First-principles data

Q: What does HSE give for tetragonal yttrium niobate?
A: The atomic volume is 12 Å^3/atom.
In experiments on YNbO4 (C2/c), the volume is 12.36 Å³/atom (diffraction).

Task: estimate the SevenNet-l3i5+D3(BJ) (machine-learned potential) result for Ga2Mg2S2Se3 in P-3m1.
Answer: atomic volume 22 Å^3/atom

Task: estimate the HSE result for K2TeO2F4 in I4/m.
Answer: atomic volume 18 Å^3/atom

Task: estimate the SevenNet-0 (machine-learned potential) result for Ti4N3 in I4/mmm (at 2.5 GPa).
Answer: atomic volume 11 Å^3/atom

Q: What does optPBE-vdW give for In4AuPdLa12 in P-62m?
A: The atomic volume is 32 Å^3/atom.

Q: What does PET-OMat-S (machine-learned potential) give for Lu4SiSe3 in I4/mmm?
A: The atomic volume is 23 Å^3/atom.

Q: What does SG4 give for In2Ba in P6/mmm?
A: The atomic volume is 32 Å^3/atom.

Q: What does r2SCAN+D3(BJ) give for Ti3ZrS8 in C2/m?
A: The atomic volume is 21 Å^3/atom.

Task: estimate the rVV10 result for CoMn2S2O4 in Cm (-1.6% uniaxial strain along [010]).
Answer: atomic volume 13 Å^3/atom

Q: What does r2SCANh give for ScGaB2N4 in I-4m2?
A: The atomic volume is 10 Å^3/atom.

Q: What does MACE-MPA-0 (machine-learned potential) give for Au2Ni in C2/m (at 4 GPa)?
A: The atomic volume is 15 Å^3/atom.

Q: What does rev-vdW-DF2 give for MoSn2S2Se4 in C2/m?
A: The atomic volume is 23 Å^3/atom.

Q: What does rev-vdW-DF2 give for Pd2GeSe6 in C2/m?
A: The atomic volume is 20 Å^3/atom.

Q: What does PET-OMat-S (machine-learned potential) give for Co2Ru3Ni in Amm2 (+4.5% biaxial strain in the (100) plane)?
A: The atomic volume is 13 Å^3/atom.

Q: What does SevenNet-l3i5 (machine-learned potential) give for ZrCa2O4 in I4/mmm?
A: The atomic volume is 15 Å^3/atom.

Task: estimate the SCAN result for PtBaK2O4 in I-4m2 (+2% biaxial strain in the (001) plane).
Answer: atomic volume 18 Å^3/atom

Task: estimate the r2SCAN+rVV10 result for molybdenum diphosphide in Cmc21.
Answer: atomic volume 15 Å^3/atom

Task: estimate the DFT-LDA result for CFN in Imm2 (at 1 GPa).
Answer: atomic volume 13 Å^3/atom

Q: What does r²SCAN give for In6GaBi in P4/mmm (-1.5% biaxial strain in the (100) plane)?
A: The atomic volume is 26 Å^3/atom.

Task: estimate the r2SCAN+rVV10 result for Pd3MnTi4 in P4/mmm.
Answer: atomic volume 15 Å^3/atom

Q: What does r²SCAN give for Cd6BeTe7 in R3?
A: The atomic volume is 33 Å^3/atom.

Q: What does GGA-PBEsol give for Co5Si in Cmmm?
A: The atomic volume is 10 Å^3/atom.

Task: estimate the rigid-ion Morse (force field) result for cubic perovskite strontium titanate (+1.2% biaxial strain in the (111) plane).
Answer: atomic volume 12 Å^3/atom
Experiment gives unstrained SrTiO3 (Pm-3m) a volume of 11.85 Å³/atom (diffraction).

Q: What does PET-OMat-S (machine-learned potential) give for ZnCu2O4 in I41/amd?
A: The atomic volume is 12 Å^3/atom.